First-principles data

## LiMnO2 (#2), -1.5% biaxial strain parallel to (001)
PBE results
volume: 9.2 Å³/atom
expt.: unstrained LiMnO2 (Pmmn): volume = 9.26 Å³/atom (diffraction)

## Ti2N2O (Cmc21)
PBE results
volume: 16.7 Å³/atom

## HfTiO4 (#31), under 10 GPa
PET-OMat-S (machine-learned potential) results
volume: 11.2 Å³/atom

## MoReS2Se2 (#156)
PBE+D3(BJ) results
volume: 18.1 Å³/atom